Simulation summary

SrSi2-type barium disilicide, +2.4% isotropic strain within the (001) plane; DFT-r2SCAN; mean atomic volume 26.3 Å^3/atom [measured: unstrained BaSi2 (P-3m1): volume 25.20 Å³/atom (diffraction)]
Ca5NbO6 (C2/m); DFT-r2SCAN; lowest zone-centre optic mode frequency (negative when imaginary) 119.7 1/cm
As$_3$CuGe$_2$ (Cc), lattice parameters set to CuSn$_2$As$_3$ values; DFT-PBEsol; lowest zone-centre optic mode frequency (negative when imaginary) 61.97 1/cm
zinc(II) sulfide (ZnS) (R3m), lattice parameters set to ZnSe values; PBEsol+U; calculated energy band gap 1.58 eV [measured: unstrained ZnS (β (cubic)): band gap 3.6 eV (direct)]